Simulation summary

compound  space group  system  theory  calculated electronic band gap [eV]  lab value
Mg₄STe₃  P4̄m2  +1.5% biaxial strain in the (001) plane  r2SCAN  2.77  -
NiZnTi₂O₆  R3  -  r2SCANh  3.75  -
ScGaP₂O₈  P4̄  -1% biaxial strain in the (001) plane  PBE  5.04  -
Ba2GaNbO6  Pmm2  -  vdW-DF-cx  0.98  -
NbN  Fm-3m  at 10 GPa  revTPSS  0.00  NbN (δ, cubic, Fm-3m) at ambient pressure: band gap 0 eV (a metal, no gap)
Cd₅ZnS₃Se₃  P3m1  -  HSE06  1.68  -
PbSiC₂  R3m  on the lattice of SnSiC2  HSE06@PBE  1.40  -
wurtzite BeS  -  -  HSE06@PBE  4.67  BeS (F-43m): band gap 5.5 eV
TiO2(B)  C2/m  -  HSE06  4.22  band gap 3.0 eV (TiO2 (B), n-type)
Al2GaNP2  P3m1  at 4.5 GPa  revPBE+D3(BJ)  0.00  -
Cd₆SeTe₅  Cm  on the lattice of Hg6SeTe5  PBEsol  0.49  -
LaFeSi  P4/nmm  -1% uniaxial strain along [110]  PBEsol  0.00  -
Hf₄Ti₃N₇  C2/m  -1% uniaxial strain along [010]  r2SCAN  0.00  -
In6As5N  P31m  -2.4% biaxial strain in the (0001) plane  rSCAN  0.00  -
MgZn₂O₃  Cmc2₁  +3% biaxial strain in the (001) plane  LDA  1.61  MgZn2O3 (alloy, P63mc): band gap 3.99 eV (film, optical transmission)
NaLaZr₂O₆  Fm3̄m  -  AM05  2.76  -
HfSSe  P-3m1  -  B3LYP  1.24  -
MgSnO₂  P2₁/m  -  PBE+D3  1.74  -
HfSiC₂  Pm  -  r2SCAN  0.00  -
Zn₂SSe  P4̄m2  -  PBE  1.49  -
Na2MgZnAs2  P-4m2  -2% biaxial strain in the (001) plane  HSE06@PBE  1.35  -
W₃Mo₅N₈  P3m1  +3% biaxial strain in the (0001) plane, other dimensions held  optB88-vdW  0.00  -
CdZnTe2  P-4m2  +2.4% biaxial strain in the (110) plane  GW (G0W0 from PBE)  1.45  -
wurtzite BP  -  -  r2SCAN  1.15  BP (adamantine, F-43m): band gap 2.0 eV (300 K)